LDA gives SnOS (space group P4/nmm, no. 129) a volume of 15.3 Å³/atom.
MACE-MPA-0+D3(BJ) (machine-learned potential) predicts that ScInYN3 (space group P-3m1) has a volume of 12.8 Å³/atom.
PBE predicts that InGaP2 (space group Cm) has a volume of 23.6 Å³/atom.
PET-OMAD-S (machine-learned potential) gives Hf2GaAl (space group Cmmm) (+2% biaxial strain in the (010) plane) a volume of 18.5 Å³/atom.
PBE gives Rb3Bi2 (space group C2/c) a volume of 48.1 Å³/atom.
PET-OMAD-S (machine-learned potential) gives Ta2Si3C5 (space group I-4m2) a volume of 11.8 Å³/atom.
SevenNet-0 (machine-learned potential) predicts that Sc2InAlO6 (space group R3, no. 146) ((0001) biaxial strain, ε = +1%) has a volume of 11.5 Å³/atom.
LDA gives PdNi3Ge4 (space group Pm, no. 6) ((010) biaxial strain, ε = -2.4%) a volume of 13.4 Å³/atom.
PET-OMat-S (machine-learned potential) gives ZnBi2O6 (space group P4_2/mnm, no. 136) ((001) biaxial strain, ε = +1%) a volume of 13.7 Å³/atom.
SevenNet-l3i5 (machine-learned potential) predicts that NiWMoAl (space group F-43m) has a volume of 14.4 Å³/atom.
PET-MAD-S 1.6 (machine-learned potential) predicts that Hf2Ti2CN3 (space group Cm, no. 8) ((001) biaxial strain, ε = -0.8%) has a volume of 10.7 Å³/atom.
SevenNet-l3i5 (machine-learned potential) predicts that SrPbTi2O6 (space group P4/mmm, no. 123) has a volume of 12.4 Å³/atom.
PET-OMat-S (machine-learned potential) gives Sn3PO4F3 (space group R3, no. 146) ((0001) biaxial strain, ε = +0.5%) a volume of 19.0 Å³/atom. Measurements on unstrained Sn3PO4F3 (R3) find a volume of 17.34 Å³/atom (diffraction).
PBEsol gives In2GaSb3N6 (space group Cm, no. 8) a volume of 17.0 Å³/atom.
GFN1-xTB (tight binding) predicts that HfSi5C6 (space group P3m1) has a volume of 12.1 Å³/atom.
PBE predicts that PdPtGeSi (space group Pm, no. 6) ((001) biaxial strain, ε = +1.5%) has a volume of 16.3 Å³/atom.
PET-OMAD-S (machine-learned potential) gives Zr4SiC (space group Imma, no. 74) a volume of 19.6 Å³/atom.
GFN1-xTB (tight binding) gives GeSi13 (space group R3m) (-1% uniaxial strain along [1-100]) a volume of 22.0 Å³/atom.
r²SCAN gives rock salt KI (external pressure of 1.5 GPa) a volume of 40.6 Å³/atom. Experiment gives KI (Fm-3m) at ambient pressure a volume of 44.09 Å³/atom (diffraction).
MACE-MPA-0 (machine-learned potential) gives Hf2SnGeO8 (space group Immm, no. 71) ((001) biaxial strain, ε = -2.4%) a volume of 11.5 Å³/atom.
r²SCAN gives NiAs-type TiAs ((0001) biaxial strain, ε = +0.8%) a volume of 17.8 Å³/atom.
PET-OMat-S (machine-learned potential) gives Hf3Zr3Al6C10 (space group P3m1, no. 156) a volume of 12.1 Å³/atom.
PBE predicts that CuGe3Te4 (space group Cmmm, no. 65) (external pressure of 2 GPa) has a volume of 24.3 Å³/atom.
PBE gives BiSbO2Se2 (space group Cmmm, no. 65) a volume of 21.6 Å³/atom.